Computed values

DFT (PBEsol) predicts that ZnCd<sub>2</sub>Se<sub>3</sub> (space group P3m1, No. 156) (+1.5% biaxial strain in the (11-20) plane) has a strain normal to the (11-20) plane of -1.525 %. DFT (PBE) predicts that ordered Ta<sub>0.75</sub>Nb<sub>0.25</sub>Ru (space group I4/mmm, No. 139) (+1.2% uniaxial strain along [001]) has a mean transverse strain of -0.399 %. DFT (PBEsol) predicts that ZrTiSi4 (space group C2/m) (-1.6% biaxial strain in the (100) plane) has a computed band gap of 0.00 eV. SevenNet-0 (machine-learned potential) predicts that Zr<sub>2</sub>MgO<sub>5</sub> (space group Cmcm, No. 63) has a volume of 13.9 Å³/atom. DFT (PBEsol) gives Hf<sub>2</sub>YLaO<sub>7</sub> (space group Imma, No. 74) (-1% biaxial strain in the (100) plane) a volume of 13.1 Å³/atom. DFT (PBEsol) gives MoSiC<sub>2</sub> (space group P3m1, No. 156) (+1.5% biaxial strain in the (11-20) plane) a volume of 11.6 Å³/atom. DFT (r2SCAN) predicts that NiSi (space group Pmmn, No. 59) (+1.2% uniaxial strain along [010]) (remark: without LO-TO splitting) has a highest zone-center phonon of 421 cm-1. Experiment gives NiSi (Pnma) a highest zone-centre phonon of 398 cm⁻¹ (film, Raman scattering at room temperature). DFT (PBEsol) gives In₂GaAlS₆ (space group P6̄m2) a lowest optical phonon at the zone centre (negative if imaginary) of -120.2 cm⁻¹. MACE-MPA-0 (machine-learned potential) gives CsCl-type AuLi (space group Pm-3m, No. 221) a volume of 15.4 Å³/atom. DFT (r2SCAN) gives AlScYN<sub>3</sub> (space group Imm2, No. 44) a lattice constant a of 3.152 Å, a lattice constant b of 4.659 Å, a lattice constant c of 9.499 Å, a density of 4.830 g/cm³ and a mean distance to the nearest neighbour of 2.157 Å. DFT (PBE) predicts that ordered Sn<sub>0.25</sub>Si<sub>0.75</sub> (space group P-4m2, No. 115) (-1% biaxial strain in the (110) plane) (remark: doubtful: the gap is so narrow that the bands may be inverted) has a hole mass (harmonic mean over directions) of 0.153 m_e. SCAN predicts that WMoSe3Te (space group P3m1) (remark: doubtful: it includes the strain energy of another functional's geometry) has a formation energy of -0.45 eV/atom.